Benchmark for C23H25NO4 (P-1)

### Volume
| source | value | notes |
|---|---|---|
| HSE06+D3 | 9.327 Å³/atom | calculated |
| PET-MAD-S 1.6+D3(BJ) (machine-learned potential) | 9.318 Å³/atom | calculated |
| r2SCAN+D3(BJ) | 9.239 Å³/atom | calculated |
| measured | 9.66 Å³/atom | 173 K, diffraction |